Task: estimate the GGA-PBE result for HfSi2N4 (Cc, no. 9).
Answer: ⟨dNN⟩ (Hf site, 4-fold coordination) 2.095 Å

Task: estimate the MACE-MPA-0+D3(BJ) (machine-learned potential) result for HfZrGe2O8 (I-4, no. 82) (-2% biaxial strain parallel to (001)).
Answer: atomic volume 10.3 Å^3/atom

Task: estimate the GGA-PBEsol result for Ca2TiSnO6 (calcium titanium tin oxide) (Amm2, no. 38) (remark: doubtful: it includes the strain energy of another functional's geometry).
Answer: enthalpy of formation -2.66 eV atom⁻¹

Q: What does GGA-PBE give for GaAlO3 (gallium aluminum oxide) (Cm, no. 8)?
A: The minimum first-shell distance around Ga is 1.840 Å and the longest Ga–X distance (X = first-shell neighbor) is 2.075 Å.

Q: What does GFN1-xTB (tight binding) give for SnGe7 (Cm)?
A: The density of states within about 0.2 eV of the Fermi energy is 0.024 states/eV per atom.

Task: estimate the GGA-PBEsol result for a sheet of CuCdAsBr (on the lattice of CuZnAsBr).
Answer: average nearest-neighbor distance 2.482 Å, geometric thickness (center to center of the outermost atoms) 4.220 Å and ⟨dNN⟩ (Cd site, 7-fold coordination) 2.825 Å

Q: What does HSE06@PBE give for ZrGeSi2O8 (C2/m, no. 12)?
A: The theoretical bandgap energy is 5.15 eV.

Task: estimate the LDA result for Co2NiSi6 (cobalt nickel silicide) (P-3m1, no. 164) (+2.4% equibiaxial strain in (11-20), other strain components zero).
Answer: density of states within about 0.2 eV of the Fermi energy 0.273 states/eV per atom

Q: What does HSE06@PBE give for HfPbGeSiO8 (P-1)?
A: The theoretical smallest direct gap is 2.856 eV.

Task: estimate the r²SCAN result for AgBiO2 (silver bismuth oxide) (P4mm, no. 99).
Answer: electron effective mass m* 0.46 m0

Q: What does PET-OMat-S (machine-learned potential) give for Ti2TaNbCo8 intermetallic (P3m1, no. 156)?
A: The B0 is 188 GPa.

Task: estimate the r²SCAN result for SnSi2GeO8 (C2, no. 5).
Answer: theoretical smallest direct gap 4.114 eV

Q: What does PET-OMAD-S (machine-learned potential) give for Sr2Hf2SiCl5 (Immm, no. 71)?
A: The enthalpy of formation is -1.60 eV atom⁻¹.

Task: estimate the GGA-PBE result for CrAu4 intermetallic (I4/m, no. 87) (uniaxially strained by +1% along [100]).
Answer: density of states within about 0.2 eV of the Fermi energy 0.496 states/eV per atom, spin polarization near EF 28.54 %, largest on-site spin moment 3.562 Bohr magnetons, strain-induced change in total energy 0.335 meV per atom and stress along the uniaxial loading direction (positive for tension) 0.691 GPa
Experimentally, unstrained CrAu4 (Au4X structure, I4/m) has an ordered moment of 3.2 μB (for Cr, literature magnetic measurement).

Task: estimate the MACE-MPA-0 (machine-learned potential) result for scandium phosphide (ScP) (P63/mmc, no. 194) (remark: without LO-TO splitting).
Answer: ω_max(Γ) 358 cm⁻¹

Q: What does PET-OMat-S (machine-learned potential) give for hexagonal lanthanum oxysulfide (+2.4% biaxial strain parallel to (11-20))?
A: The atomic volume is 20.5 Å^3/atom.
When unstrained La2O2S (P-3m1) is measured, the volume is 19.70 Å³/atom (diffraction).

Task: estimate the rev-vdW-DF2 result for Si3C2Ge (P3m1) (at 1 GPa).
Answer: density of states within about 0.4 eV of the Fermi energy 0.241 states/eV per atom

Q: What does EAM (force field) give for TiTaCo6 (P4/mmm) (+4.5% biaxial strain in the (100) plane)?
A: The atomic volume is 12.8 Å^3/atom.

Q: What does LDA give for elpasolite CLYC (uniaxially strained by -0.8% along [001])?
A: The strain-induced change in total energy is 0.240 meV per atom and the stress along the uniaxial loading direction (positive for tension) is -0.338 GPa.

Q: What does GGA-PBE give for W3Pt intermetallic (Pm-3m, no. 221)?
A: The elastic stiffness constant C44 is 184.7 GPa, the ν_VRH is 0.321, the polycrystalline longitudinal sound velocity is 4.862 km/s, the speed of sound (shear waves, polycrystal) is 2.495 km/s and the Debye characteristic temperature from elastic data is 331.1 K.

Task: estimate the PET-OMAD-S+D3(BJ) (machine-learned potential) result for InGaS2 (indium gallium sulfide) (P-3m1, no. 164) (-0.75% biaxial strain parallel to (0001)).
Answer: atomic volume 22.2 Å^3/atom

Q: What does SCAN give for Sn3Ge3Si4 (Imm2, no. 44) (+1.5% biaxial strain parallel to (001))?
A: The density of states within about 0.2 eV of the Fermi energy is 0.059 states/eV per atom.

Task: estimate the GGA-PBE result for In2GeSnO7 (Cm, no. 8).
Answer: electron effective mass m* 0.22 m0

Task: estimate the PET-OMat-S (machine-learned potential) result for Ba2SnTiO6 (barium tin titanium oxide) (P4/mmm, no. 123) (+1.5% biaxial strain parallel to (001)).
Answer: lowest ω_opt(Γ) (< 0 if imaginary) -305.9 cm⁻¹